Computed values

## LiRhAl2 in Fm-3m
rSCAN results
average volume per atom: 13.4 Å3/atom
experiment: volume 13.35 Å³/atom (diffraction)

## white tin (tin), under 2 GPa
PW91 results
average volume per atom: 27.8 Å3/atom
experiment: Sn (I41/amd) at ambient pressure: volume 27.06 Å³/atom (298 K, diffraction)

## TaNbMo2 in Fm-3m
PBEsol results
average volume per atom: 16.3 Å3/atom

## vanadium diantimonide (VSb2) in #140
PBEsol results
average volume per atom: 19.5 Å3/atom
experiment: volume 20.18 Å³/atom (293 K, diffraction)

## ZnK4As2 in #166
LDA results
average volume per atom: 33.6 Å3/atom
experiment: volume 36.67 Å³/atom (293 K, diffraction)

## LiIn2Ge in Fm-3m
PBE results
average volume per atom: 22.8 Å3/atom

## α-Ta2C in P-3m1, at 6 GPa
rev-vdW-DF2 results
average volume per atom: 13.4 Å3/atom
experiment: Ta2C (P-3m1) at ambient pressure: volume 13.77 Å³/atom (293 K, diffraction)

## ordered Ga0.5Al0.5P in #156
PBEsol results
average volume per atom: 20.3 Å3/atom

## AlBAs2 in #115, under 2 GPa
PBE results
average volume per atom: 18.1 Å3/atom

## B1 tantalum carbide
PBE results
average volume per atom: 11.2 Å3/atom
experiment: volume 11.04 Å³/atom (diffraction)

## B1 hafnium carbide
PBEsol results
average volume per atom: 12.2 Å3/atom

## Hf3BPb in #221
LDA results
average volume per atom: 18.4 Å3/atom

## zinc-blende gallium phosphide in #216
GFN1-xTB (tight binding) results
average volume per atom: 22.6 Å3/atom
experiment: volume 20.24 Å³/atom (diffraction)

## PdTiGe in #216, under 20 GPa
PET-OMat-S+D3(BJ) (machine-learned potential) results
average volume per atom: 15.3 Å3/atom
experiment: PdTiGe (P-62m) at ambient pressure: volume 15.52 Å³/atom (293 K, diffraction)

## B2 MgAg in Pm-3m
LDA results
average volume per atom: 16.9 Å3/atom
experiment: volume 18.00 Å³/atom (diffraction)

## AgK3Cl4 in #221
PET-OMAD-S (machine-learned potential) results
average volume per atom: 27.2 Å3/atom